First-principles data

titanium tantalum niobium antimonide Ti10TaNbSb4 [I-42m, no. 121]
functional: r²SCAN
DOS near EF (about ±0.4 eV): 1.299 states/eV per atom
alloy formation enthalpy from the P-4m2 parent compounds Ti5TaSb2 and Ti5NbSb2: -0.509 meV/atom

Mg-Pd-Ga compound MgPdGa [I4mm, no. 107]
functional: vdW-DF-C09
DOS near EF (about ±0.4 eV): 0.283 states/eV per atom

Ni3Sn-type Mn3Sn, Ge_Sn, site fraction 1/6
functional: GGA-PBEsol
DOS near EF (about ±0.4 eV): 1.253 states/eV per atom
spin polarisation in the vicinity of the Fermi level: 32.18 %
M_tot per cell: 29.34 Bohr magnetons
maximum local spin moment: 1.724 Bohr magnetons

Ir3Al4 [C2/m]
functional: r2SCAN+rVV10
DOS near EF (about ±0.4 eV): 0.372 states/eV per atom

titanium (Ti) [C2/m, no. 12], Hf_Ti (site 1 of 2), site fraction 1/36
functional: optB88-vdW
DOS near EF (about ±0.4 eV): 1.474 states/eV per atom

scandium bismuth selenide Sc4BiSe2 [P21/m, no. 11], Sn_Bi, site fraction 1/4
functional: r²SCAN
DOS near EF (about ±0.4 eV): 0.624 states/eV per atom

tungsten titanium tin sulfide WTiSn2S8 [C2/m, no. 12], Va_Sn^{×}, 24 atoms per supercell
functional: LDA
DOS near EF (about ±0.4 eV): 0.390 states/eV per atom

U-Au compound UAu2 [P6/mmm, no. 191]
functional: r²SCAN
remark: not the ground state
DOS near EF (about ±0.4 eV): 1.081 states/eV per atom
spin polarisation in the vicinity of the Fermi level: 42.09 %
maximum local spin moment: 2.466 Bohr magnetons
expt.: ordered moment = 1 μB (for U, 2 K, magnetometry and neutron diffraction)